DFT results

ordered W0.5Mo0.5S2 [Pmmn] by HSE06+D3 → volume 16.7 Å³ per atom
InRbTe2 [I4/mcm] by HSE → volume 37.8 Å³ per atom
orthorhombic Ga2Se3 by HSE06+D3 → volume 23.8 Å³ per atom; vs experiment: Ga2Se3 (Cc): volume = 24.56 Å³/atom (diffraction)
NbCoPb [F-43m] by r²SCAN → volume 18.2 Å³ per atom
Ir2TiZrSb2 [P-4m2] by HSE → volume 19.9 Å³ per atom
Mg2Sb3B4F25 [P3] by r2SCAN+rVV10 → volume 12.6 Å³ per atom
LaCsSiO4 [Pnma] by r²SCAN → volume 15.9 Å³ per atom
Y2SnS5 [Imm2] by r²SCAN → volume 26.4 Å³ per atom
BeCuSe2 [I-42d] by r²SCAN → volume 18.7 Å³ per atom
Y3Ni2Be2Si4 [Immm] by r²SCAN → volume 16.2 Å³ per atom
SiC [Pbca] by HSE → volume 10.5 Å³ per atom; vs experiment: SiC (R3m): volume = 10.35 Å³/atom (diffraction)
Be2MgS3 [Cc] by r2SCAN+rVV10 → volume 16.8 Å³ per atom
TaNdO4 [P2/c] by r2SCAN+rVV10 → volume 13.1 Å³ per atom; vs experiment: TaNdO4 (C2/c): volume = 13.12 Å³/atom (diffraction)
V4BaO9 [P4/n] by r2SCAN+U → volume 14.7 Å³ per atom; vs experiment: V4BaO9 (P2/c): volume = 11.66 Å³/atom (100 K, diffraction)
Zr2O [P-31m] by r²SCAN → volume 15.9 Å³ per atom
LiCrTe2O6 [P3] by r2SCANh → volume 13.7 Å³ per atom
FeK3O4 [Pnma] by r2SCAN+U → volume 16.8 Å³ per atom; vs experiment: volume = 17.15 Å³/atom (diffraction)
TcMo2 [P-3m1] by r2SCAN+rVV10 → volume 15.1 Å³ per atom
CuNi3O4 [I4/mcm] by r2SCANh → volume 9.1 Å³ per atom
Tl2Ta3O6(TeO3)F3 [P213] by r²SCAN → volume 15.8 Å³ per atom
Cu3K2Se2Br [R-3m] by r2SCAN+rVV10 → volume 27.4 Å³ per atom
Pt2PdZr [Cmcm] by r²SCAN → volume 16.2 Å³ per atom
Ge2Te3 [P1] by r2SCAN+rVV10 → volume 35.2 Å³ per atom
Rb2MgSnTe4 [I-42m] by r2SCAN+rVV10 → volume 35.7 Å³ per atom